InLi7O4 [C2/m]
functional: MACE-MPA-0 (machine-learned potential)
cell volume per atom: 13.0 Å3/atom

AlCoTi4N2 [P-6m2], under 1.5 GPa
functional: PET-OMAD-S (machine-learned potential)
cell volume per atom: 11.9 Å3/atom

AlCoTa [Cmmm], under 3 GPa
functional: GGA-PBE
cell volume per atom: 14.1 Å3/atom

cuprite Cu2O, -1.2% (110) biaxial strain
functional: r²SCAN
cell volume per atom: 12.8 Å3/atom
lab value: unstrained Cu2O (Pn-3m): volume = 12.97 Å³/atom (diffraction)

TiHf2SiO8 [Cmm2], -1% (100) biaxial strain
functional: GGA-PBE
cell volume per atom: 10.9 Å3/atom

Zn3HgS2Se2 [Pmm2]
functional: r²SCAN
cell volume per atom: 22.6 Å3/atom

Lu2YScO6 [R32], under 4.5 GPa
functional: GGA-PBEsol
cell volume per atom: 12.8 Å3/atom

hexagonal WSi2
functional: GGA-PBEsol
cell volume per atom: 13.4 Å3/atom
lab value: WSi2 (I4/mmm): volume = 13.48 Å³/atom (diffraction)